Simulation summary

Crystal & Space group & System & measured & Method & Result \\
\hline
TiRuIrAl & F-43m & - & - & PET-OMAD-S (machine-learned potential) & ΔE_f -0.96 eV atom⁻¹ \\
TiCu2In & Fm-3m & on the lattice of TiCu2Al & - & PBEsol & calculated band-gap energy 0.00 eV \\
AuGa2 & Fm-3m & on the lattice of PtGa2 & unstrained AuGa2 (Fm-3m): Debye temperature 140 K (from 197Au recoil-free fraction, Mössbauer recoil-free fraction) & MACE-MPA-0 (machine-learned potential) & longitudinal sound speed in the polycrystalline material 3.723 km s⁻¹; polycrystalline transverse sound velocity 1.115 km s⁻¹; Debye temperature (elastic) 144.1 K \\
rock-salt YAs & Fm-3m & -3% biaxial strain in the (001) plane & unstrained YAs (Fm-3m): volume 24.21 Å³/atom (diffraction) & PET-OMat-S (machine-learned potential) & volume per atom 23.5 A^3/atom \\
PdAsS & P2_13 & fixed NiAsS cell & - & PBEsol & mean NN distance 2.264 angstrom; Pd-site bond length averaged over the 6 nearest neighbours 2.346 angstrom \\
TiSe2 & Pbcn & - & TiSe2 (P-3m1): volume 21.60 Å³/atom (diffraction) & r2SCAN & volume per atom 22.1 A^3/atom \\
ordered Sc0.5In0.5N & P4/mmm & - & - & r2SCAN & lattice parameter a 3.238 angstrom; c 4.623 angstrom; ρ 6.432 g cm⁻³; mean NN distance 2.290 angstrom; shortest In–X distance (X in the first shell) 2.290 angstrom; longest In–neighbour distance in the first coordination sphere 2.312 angstrom \\
PtCoO2 & R-3m & - & - & r2SCAN & volume per atom 10.3 A^3/atom \\